Computed values

According to PBEsol+D3(BJ), InGa3Se3S (P3m1) (at 6 GPa) has a V/N of 21.0 Å³/atom.
At the AM05 level, rocksalt AgBr (No. 225) ((111) in-plane biaxial strain of +1%, no out-of-plane cell relaxation) shows a lowest zone-centre optic mode frequency (negative when imaginary) of 75.57 cm-1.
At the DFT-PBEsol level, ZnMg₂O₃ (No. 156) (under biaxial strain of -0.8% in the (0001) plane) shows a CBM effective mass of 0.29 mₑ.
According to PET-OMat-S (machine-learned potential), Sn₃Eu (No. 123) has a V/N of 27.4 Å³/atom.
According to PBE+D3(BJ), Al₂SeS (No. 187) (under biaxial strain of -1.6% in the (0001) plane) has an energy relative to the unstrained structure of 5.088 meV/atom and a mean biaxial stress (tension positive) of -2.119 GPa.
According to DFT (r2SCAN), Ca2VGe2O8 (P4bm) has a maximum spin magnetic moment on a single atom of 1.020 μ_B.
According to mBJ, ZrIn₂PbO₆ (No. 155) has a CBM effective mass of 1.21 mₑ.
According to vdW-DF-cx, Fe4AsPCl2 (P4mm) (no spin) has a density of states within about 0.4 eV of the Fermi energy of 0.791 states/eV per atom.
At the PET-OMat-S (machine-learned potential) level, RuPtGeSi (No. 6) shows a K0 of 176 GPa.
Experimentally, ZnMgO2 (alloy, P63mc) has a band gap of 4.5 eV (film). At the HSE06@PBE level, ZnMgO₂ (No. 38) shows a theoretical energy band gap of 3.72 eV.
According to DFT-PBEsol, VNb₂Hf₂C₅ (No. 160) (under 1.5 GPa) has a volumetric change of -0.506 %.
According to DFT-PBEsol, a 2D slab of Bi₂SnTe₄ has an average nearest-neighbor distance ⟨dNN⟩ of 3.075 Å, a vertical height h between the lowest and highest atoms of 11.16 Å, an a-axis lattice constant of 4.364 Å and a mean Sn-site bond distance (CN = 6) of 3.124 Å.
According to DFT-PBEsol, Sn₂Ba₃As₄ (No. 14) (+2.4% axial strain in the [001] direction) has a harmonic average of the effective mass of holes over crystal directions of 1.284 mₑ.
According to DFT-PBE, Si5C3 (P-43m) (+3% biaxial strain in the (001) plane, other dimensions held) (remark: without LO-TO splitting) has a highest-frequency Γ mode without LO–TO splitting of 627 cm-1.
According to SevenNet-0 (machine-learned potential), Ni2Cu5 (R-3m) (+1.2% biaxial strain in the (0001) plane) has a V/N of 11.5 Å³/atom.
According to MACE-MPA-0 (machine-learned potential), NbZrSc₄Ba₂O₁₂ (No. 6) has a lowest zone-centre optic mode frequency (negative when imaginary) of 70.45 cm-1.